Computed values

RbKBi2O4 (C2) by DFT-PBEsol → effective mass of electrons 0.75 m0
Cu7Co (P2_1/m) by DFT (r2SCAN) (remark: doubtful) → incompressibility 164 GPa
ZnRu2O6 (P4_2/mnm), (101) surface plane, 8.1 Å thick layer by hybrid DFT (HSE06) (remark: doubtful: it includes the strain energy of another functional's geometry) → E_surf 0.57 J/m2
Al4Ga2P3As3 (P3m1), substitutional Ge impurity at the Ga site (Ge_Ga) (site 1 of 2), substitution level 1/8 by DFT (r2SCAN) (remark: doubtful: the moment doesn't fit the electron count, so bands are partly filled on this k-mesh) → theoretical maximum bandgap in the neighbourhood of the Fermi energy 0.570 eV, theoretical energy gap between occupied and unoccupied states 0.000 eV
Nb2Lu5LaO14 (C2/m) by DFT (r2SCAN) (remark: doubtful: the cell and its end members may not have kept one structure) → ΔE_mix vs. Cmcm La3NbO7 and Cmcm Lu3NbO7 -23.89 meV atom⁻¹
Rh8ReNb7 (I4/mmm), dopant pair: middle by r²SCAN+SOC → mean density of states in a window of roughly ±0.4 eV centred on EF 0.728 states/eV per atom
BiGaTeO6 (P312), (11-20) surface, 10.4 Å film by DFT (r2SCAN) → theoretical bandgap 2.57 eV [experiment: bulk BiGaTeO6 (P312): band gap = 3.49 eV (298 K, UV-vis diffuse reflectance)]
Ru5Ni3 (P3m1) by DFT (r2SCAN) → elastic modulus C33 490.4 GPa, elastic modulus C44 103.2 GPa, isotropic Poisson ratio (VRH) 0.304, aggregate compressional wave velocity VP 6.339 km/s, isotropic aggregate VS 3.365 km/s, Debye temperature derived from elastic moduli 481.7 K
PdPtCo3 (R3m), (11-20) surface plane, 7.9 Å thick layer by DFT (LDA) → mean density of states in a window of roughly ±0.2 eV centred on EF 1.154 states/eV per atom, degree of spin polarisation around EF -67.17 %, maximum site-projected spin moment 2.030 μ_B
CrB-type YSi (Cmcm), (001) surface, 22.8 Å film by DFT (r2SCAN) → mean NN distance 2.711 Å, film thickness measured between the outermost atomic centers 21.23 Å, shortest nearest-neighbor distance 2.397 Å
Zn4Au3MgBa2 (P-4m2) by DFT (LDA) → mean density of states in a window of roughly ±0.4 eV centred on EF 0.522 states/eV per atom
full-Heusler FeCo2Si, substitutional Zn impurity at the Si site (Zn_Si), substitution level 1/8 by hybrid DFT (HSE06) → mean density of states in a window of roughly ±0.4 eV centred on EF 0.122 states/eV per atom, degree of spin polarisation around EF 86.94 %, cell spin magnetic moment 46 μ_B, maximum site-projected spin moment 3.275 μ_B